First-principles data

[MACE-MPA-0 (machine-learned potential)] orthorhombic Ca2BiI (Imma): bulk modulus K = 31 GPa
[SevenNet-l3i5+D3(BJ) (machine-learned potential)] monoclinic Bi2TaPO8 (P2/c): average volume per atom = 14.4 A^3/atom
[WC] rhombohedral KMg4As3 (R-3m), on the lattice of KMg4Sb3 (remark: doubtful: the gap is so narrow that the bands may be inverted): hole conductivity effective mass (directional harmonic mean) = 0.156 m_e
[HSE06] tetragonal TiTaNiAl5 (P4/mmm): net spin moment = 0.34 μ_B/atom
[r2SCAN] SrCoNiP2 (C2): E_form = -0.87 eV/atom
[rev-vdW-DF2] trigonal Ta2WVTe8 (P3m1), -0.8% biaxial strain in the (0001) plane: average volume per atom = 25.8 A^3/atom
[r2SCAN] NaPbCoH6 (Cm): average volume per atom = 10.5 A^3/atom
[rev-vdW-DF2] V2Pt2Se5Te3 (P3m1), no spin: DOS near EF (about ±0.4 eV) = 0.687 states/eV per atom, energy relative to the ferromagnetically initialized configuration = 150.6 meV per V atom
[HSE06] γ-Si3N4 (Fd-3m), -0.8% uniaxial strain along [110]: crystal density = 4.092 g cm⁻³, average distance from each atom to its closest neighbor = 1.793 Å, smallest first-neighbour distance of nitrogen = 1.761 Å, longest N bond length in the first coordination shell = 1.875 Å, average strain perpendicular to the loading direction = 0.130 % [lab value: unstrained Si3N4 (γ (cubic spinel), Fd-3m): density = 4.012 g/cm³ (polycrystal)]
[LDA] monoclinic Fe5CoNi (Cm), -4.5% biaxial strain in the (100) plane: net spin moment = 2.09 μ_B/atom
[HSE06] orthorhombic Sc5SeS4 (Immm), -0.5% uniaxial strain along [100]: DOS near EF (about ±0.2 eV) = 0.438 states/eV per atom, E_strain = 0.147 meV per atom, uniaxial stress (tension positive) = -0.424 GPa
[PBEsol] trigonal CaTiN2 (P3m1): electron band mass = 2.13 m_e
[r2SCAN] orthorhombic HfZr2Ni4Ge4 (Immm): DOS near EF (about ±0.4 eV) = 0.404 states/eV per atom, Voigt–Reuss–Hill shear modulus = 94.43 GPa, Hill Young's modulus EH = 238.5 GPa, Poisson's ratio νH in the Hill approximation = 0.263, longitudinal sound speed in the polycrystalline material = 5.716 km s⁻¹, transverse elastic wave velocity in the polycrystal = 3.241 km s⁻¹
[r2SCAN] tetragonal ScRhIn5 (P4/mmm), +0.5% uniaxial strain along [100]: c-axis length = 7.290 Å, crystal density = 7.818 g cm⁻³, average distance from each atom to its closest neighbor = 2.851 Å, smallest first-neighbour distance of indium = 2.732 Å, longest In bond length in the first coordination shell = 3.243 Å, average strain perpendicular to the loading direction = -0.120 %
[AM05] tetragonal YGe3 (I4/mmm): DOS near EF (about ±0.4 eV) = 0.426 states/eV per atom
[MACE-MPA-0 (machine-learned potential)] orthorhombic ScCo (Cmcm): average volume per atom = 16.8 A^3/atom [lab value: ScCo (Pm-3m): volume = 15.55 Å³/atom (diffraction)]